[N12-SX] beta-N4Si3, applied [0001]–[11-20] shear of +2.25%: theoretical smallest direct gap = 6.311 eV, energy relative to the unstrained cell = 1.811 meV/atom, shear stress = 2.510 GPa [observed: unstrained N4Si3 (cubic spinel, Fd-3m): band gap 4.8 eV (powder, soft X-ray absorption and emission spectroscopy)]
[r2SCAN+D3(BJ)-ATM+SOC] RbCl2 (I4/mmm): theoretical smallest direct gap = 2.664 eV
[HSE06] GaAl3PAs3 (Amm2): theoretical smallest direct gap = 2.040 eV
[HSE06+D3(BJ)] Hf2S10Sn3 (P-3m1), applied [11-20]–[0001] shear of +3.6%: theoretical smallest direct gap = 2.467 eV
[HLE17] BeGeNa2SSe3 (P1), (001)-plane biaxial strain: +1.5%: theoretical smallest direct gap = 2.651 eV
[r2SCAN+rVV10] Cu2CdGeTe4 (I-42m), at 2 GPa: theoretical smallest direct gap = 0.301 eV
[HSE06+D3] S2Se4Zr3 (R3), uniaxially strained by -1% along [0001]: theoretical smallest direct gap = 1.890 eV, energy relative to the unstrained cell = 0.246 meV/atom, uniaxial stress, positive in tension = -0.248 GPa
[PBEsol] BrF6K (R-3): theoretical smallest direct gap = 3.953 eV
[r2SCAN+D3(BJ)] CuSe2Y (P2/m): theoretical smallest direct gap = 1.365 eV
[HSE06] cubic GaSb, applied [110]–[001] shear of +2.25%: theoretical smallest direct gap = 0.677 eV [observed: unstrained GaSb (cubic, F-43m): band gap 0.7 eV (300 K)]
[DD-RSH-CAM] ORb6Te2 (P-3m1), lattice fixed to that of Cs6OTe2: theoretical smallest direct gap = 3.101 eV
[GW (G0W0@HSE06)] PbSe3SrTeZn2 (Pm): theoretical smallest direct gap = 2.601 eV
[r2SCANh] BO3Y (P2_1/m): theoretical smallest direct gap = 6.309 eV
[HSE06] half-Heusler NbRuSb (F-43m), -1.2% biaxial strain in the (001) plane: theoretical smallest direct gap = 2.273 eV
[PBEsol+D3] Bi2O3 (R-3c): theoretical smallest direct gap = 2.231 eV [observed: Bi2O3 (β, tetragonal, P-421c): band gap 2.58 eV]
[rVV10] BrFOSn2 (Cmme), applied [010]–[001] shear of +5.4%: theoretical smallest direct gap = 1.882 eV
[N12-SX] HfO2 (P42/nmc), at 7.5 GPa: theoretical smallest direct gap = 6.735 eV [observed: HfO2 (monoclinic, P21/c) at ambient pressure: smallest direct gap 5.61 eV (powder, 300 K, diffuse reflectance)]
[mTASK] AlGaS2Se (Cm), +2.4% uniaxial deformation along [010], cell otherwise fixed: theoretical smallest direct gap = 3.467 eV
[evGW@r2SCAN] CsKRb2Mg4P4 (I4mm), +2% biaxial strain in the (100) plane, other dimensions held: theoretical smallest direct gap = 2.725 eV
[rVV10] Cl2Ge (P2_12_12_1): theoretical smallest direct gap = 2.589 eV
[WC] tetragonal O2Zr, applied [100]–[001] shear of +3%: theoretical smallest direct gap = 4.123 eV [observed: O2Zr (tetragonal, P42/nmc): smallest direct gap 5.87 eV (film, nanostructure, 5 nm layers in Al2O3 nanolaminate, Al2O3 absorption subtracted, optical transmission and reflection)]
[mTASK] InN4Sc2Y (P4/mmm): theoretical smallest direct gap = 1.166 eV
[HSE06] As4BaPb4Sr (P2/m) (remark: doubtful: the gap is so narrow that the bands may be crossed or inverted): theoretical smallest direct gap = 0.133 eV
[PBEsol] CdMg2Se5Zn2 (R3m): theoretical smallest direct gap = 1.086 eV